Calculated properties

## Fe2CuGe2 [Pmma]
GGA-PBE results
computed VBM–CBM gap: 0.00 eV
measured: band gap 0 eV (a metal, no gap)

## Ta8HgSe [P4mm], compare: mixture
GGA-PBEsol results
volume V from the PBE functional revised for solids (PBEsol): 18.29 Å³/atom
energy of formation ΔE<sub>f</sub> (GGA-PBEsol): -0.071 eV per atom

## tetragonal Cs<sub>2</sub>MnCl<sub>5</sub> (cesium manganese chloride) [P4/mmm]
r2SCAN+U+rVV10 results
mean atomic volume: 32.3 Å³/atom

## orthorhombic LaTeI [Pnma]
GGA-PBE results
theoretical density: 6.07 g/cc
energy relative to competing phases: 93 meV/atom
cohesive energy of the solid: 4.14 eV per atom

## Cs3As5O9 [P31m]
r2SCAN+rVV10 results
theoretical density: 4.12 g/cc
energy relative to competing phases: -12 meV/atom
cohesive energy of the solid: 4.12 eV per atom

## monoclinic K<sub>2</sub>TaCl<sub>7</sub> (potassium tantalum chloride) [C2/c]
r2SCAN+rVV10 results
formation energy: -1.91 eV per atom

## orthorhombic Gd<sub>2</sub>SnSe<sub>4</sub> (gadolinium tin selenide) [Fdd2]
r²SCAN results
mean atomic volume: 29.2 Å³/atom

## monoclinic Na<sub>2</sub>FeScO<sub>4</sub> (sodium iron scandium oxide) [P2/m]
r²SCAN results
formation energy: -2.42 eV per atom